DFT results

YSc4AlN6 (yttrium scandium aluminum nitride) (space group C2, monoclinic) by DFT (PBE) → calculated density 4.520 g/cc, average nearest-neighbour interatomic distance 2.209 angstrom, a 5.550 angstrom, length of lattice vector b 9.613 angstrom, length of lattice vector c 5.546 angstrom, lattice parameter β (conventional cell) 109.5 °
gamma-InSe (space group R3m, rhombohedral), at 4.5 gigapascals by PET-OMAD-S+D3(BJ) (machine-learned potential) (remark: without LO-TO splitting) → highest optical phonon frequency at Γ 248 cm⁻¹ [observed: InSe (γ (3R), R3m) at ambient pressure: highest zone-centre phonon = 225 cm⁻¹ (single crystal, A1 nonpolar mode, Raman scattering)]
B2 MnPd by DFT (PBEsol) (remark: not the ground state; doubtful) → avg. Fermi velocity v_F 4.976 10⁵ m/s
intermetallic Ti2W5 (space group Fmmm, orthorhombic) by RPBE → DOS near E_F (about ±0.2 eV) 0.829 states/eV per atom
LiScO2 (lithium scandium oxide) (space group P41212, tetragonal) by MACE-MPA-0 (machine-learned potential) → K_0 53 GPa
HfTiO4 (hafnium titanium oxide) (space group Pmn21, orthorhombic), at 5 gigapascals by DFT (PBE) → longest Hf bond length in the first coordination shell 2.092 angstrom, ΔV/V -2.260 %
PtNi2 (space group P-3m1) by PET-OMat-S (machine-learned potential) → E_f -0.01 eV/atom
2H-WSSe by GW (G0W0@PBE) (remark: doubtful) → computed E_gap 1.12 eV [observed: WSSe (P3m1): optical gap = 1.9 eV (film, 1 layer, 0 K, photoluminescence)]